DFT results

K2Al2Se3Te (space group C2) was studied in HSE06, where its computed direct band gap equals 3.516 eV.
LuRhF6 (space group R-3) was studied in N12 (remark: doubtful), where its orientationally averaged effective hole mass (harmonic average) equals 4.813 m₀.
Within r²SCAN, MnP-type IrSi (space group Pnma) is found to have a cell volume per atom of 14.2 A^3/atom. Experiment gives it a volume of 13.99 Å³/atom (diffraction).
Within GFN1-xTB (tight binding), GeSi5C2 (space group Pmm2) (+3.6% uniaxial strain along [100]) is found to have an E_strain of 11.98 meV/atom and a σ (uniaxial, tension positive) of 6.463 GPa.
As2 Mg1 (space group Pna21, No. 33) was studied in LDA (remark: doubtful), where its orientationally averaged electronic relative permittivity ε_r,∞ equals 9.462 and its polarization-averaged long-wavelength refractive index equals 3.076.
Within HSE06, Cd2 O1 Se1 (space group Pnma, No. 62) (with the lattice vectors of Cd2OS) is found to have a computed direct band gap of 0.440 eV.
Within PET-OMAD-S (machine-learned potential), ordered Mg0.5Cd0.5O (space group R-3m, No. 166) is found to have a B_0 of 144 GPa.
Within mBEEF, V3Mo5 (space group Im-3m) is found to have a DOS within ~0.2 eV of E_F of 0.510 states/eV per atom.
Ag1 Ca1 Cs1 Te2 (space group I-4m2, No. 119) was studied in BLYP, where its m_e* equals 0.21 m₀.
ordered Sn0.5Si2Ge0.5C2 (space group Cm, No. 8) was studied in LDA (remark: doubtful: it includes the strain energy of another functional's geometry), where its heat of formation equals 0.20 eV atom⁻¹.
Within LAK, Ca6 S5 Se1 (space group C2/m, No. 12) is found to have a computed direct band gap of 3.591 eV.
Within LDA, InGa2AlSb4 (space group R3m) is found to have a lowest q = 0 optical phonon frequency ν_opt (minus sign if imaginary) of 32.09 cm^-1.
Within r²SCAN, In2SbSe (space group P4/mmm) (remark: doubtful) is found to have an average band velocity magnitude at E_F of 9.955 10⁵ m/s.
Within GGA-PBEsol, Pb1 Rh10 Sn1 (space group C2/m, No. 12) (remark: doubtful: it relaxed to a cell whose proportions differ from the given one's by over 8%) is found to have a DOS within ~0.4 eV of E_F of 1.230 states/eV per atom, a Voigt–Reuss–Hill shear modulus of 99.95 GPa, a Hill-averaged Young's modulus of 263.4 GPa, a largest normal-mode wavenumber at the simulation cell's Brillouin-zone center of 232.1 cm^-1, a ΔH_mix relative to Rh5Sn (Cmmm) and Rh5Pb (Cmmm) of 2.108 meV/atom and a Poisson's ratio (Voigt–Reuss–Hill average) of 0.318.
Within HSE06, elpasolite Cs2LiYCl6 (space group Fm-3m) is found to have a computed E_g of 6.42 eV. Experimentally, Cs2LiYCl6 (Fm-3m) has a band gap of 7.5 eV (estimate from optical spectroscopy).
Ca1 Ni2 Ti1 (space group P4/mmm, No. 123) was studied in MACE-MPA-0 (machine-learned potential), where its cell volume per atom equals 16.8 A^3/atom.
ordered In0.8Al0.2P (space group I-4m2, No. 119) was studied in r²SCAN, where its m_e* equals 0.12 m₀.
Within BEEF-vdW, In1 Na1 Te2 (space group P-3m1, No. 164) is found to have a B_0 of 28 GPa.
Ca2 Cl1 P1 (space group R-3m, No. 166) was studied in PET-OMat-S (machine-learned potential) (remark: without LO-TO splitting), where its highest phonon wavenumber at q = 0 (without LO–TO splitting) equals 266 cm^-1.
Within AM05, iron monoaluminide (space group Imma, No. 74) (pressurized to 2 GPa) is found to have a cell volume per atom of 12.0 A^3/atom. Experimentally, FeAl (Pm-3m) at ambient pressure has a volume of 12.32 Å³/atom (diffraction).
Within BEEF-vdW, Co2 Ge2 Y1 (space group I4/mmm, No. 139) (remark: without LO-TO splitting) is found to have a highest phonon wavenumber at q = 0 (without LO–TO splitting) of 295 cm^-1.
Within SevenNet-l3i5 (machine-learned potential), Ca1 O8 Zn7 (space group P3m1, No. 156) (remark: without LO-TO splitting) is found to have a highest phonon wavenumber at q = 0 (without LO–TO splitting) of 517 cm^-1.
Within r²SCAN, ordered Ba0.25Sr0.5Ca0.25O (space group Cmmm, No. 65) is found to have a lowest q = 0 optical phonon frequency ν_opt (minus sign if imaginary) of 83.12 cm^-1, an orientationally averaged electronic relative permittivity ε_r,∞ of 3.671 and a polarization-averaged long-wavelength refractive index of 1.916.
Within HSE06+BSE, ZrO2 (space group P42/nmc) is found to have a real part of the complex refractive index at 589 nm with excitonic effects of 2.403. As measured, ZrO2 (tetragonal, P42/nmc) has a refractive index of 2.05 (film, visible region, approximate).
Al2 Pd1 Pt1 (space group Fm-3m, No. 225) was studied in TM, where its heat of formation equals -0.89 eV atom⁻¹.
Within r²SCAN, ordered Cd0.5Zn0.5S (space group P-4m2, No. 115) (pressurized to 1.5 GPa) is found to have a computed E_g of 1.99 eV.
Within r²SCAN, ilmenite-type ZnSiO3 (space group R-3) (at 10 GPa) is found to have a lattice parameter a of 4.695 Å, a c of 13.50 Å, a crystallographic density D_x of 5.468 g/cm³, an average nearest-neighbor distance of 1.791 Å, a d_min(Si–first shell) of 1.751 Å and a distance from Si to its farthest first-shell neighbor of 1.799 Å. When ZnSiO3 (ilmenite, R-3) at ambient pressure is measured, a = 4.746, c = 13.757 Å and the density is 5.253 g/cm³ (X-ray density, powder X-ray diffraction).
Within SevenNet-0 (machine-learned potential), ZrCuGa (space group P-6m2) (remark: doubtful: it relaxed to a cell whose proportions differ from the given one's by over 8%) is found to have a B_0 of 123 GPa.
Cu1 Pd1 Sc1 Y1 (space group F-43m, No. 216) was studied in HISS, where its elastic constant C44 equals 20.59 GPa, its Poisson's ratio (Voigt–Reuss–Hill average) equals 0.368, its polycrystalline longitudinal sound velocity equals 4.430 km/s, its isotropic aggregate V_S equals 2.026 km/s and its Debye temperature from elastic wave velocities equals 252.0 K.
Within optB86b-vdW, ordered VW0.5Mo0.5 (space group Fm-3m, No. 225) (with the lattice vectors of Ta2WMo) is found to have a computed E_g of 0.00 eV.
ordered Mg0.75Zn0.25Se (space group P-43m, No. 215) was studied in GLLB-SC, where its orientationally averaged effective hole mass (harmonic average) equals 0.530 m₀.
Be2Hg4Te5Se (space group Cm) was studied in MACE-MPA-0+D3(BJ) (machine-learned potential), where its heat of formation equals -0.19 eV atom⁻¹.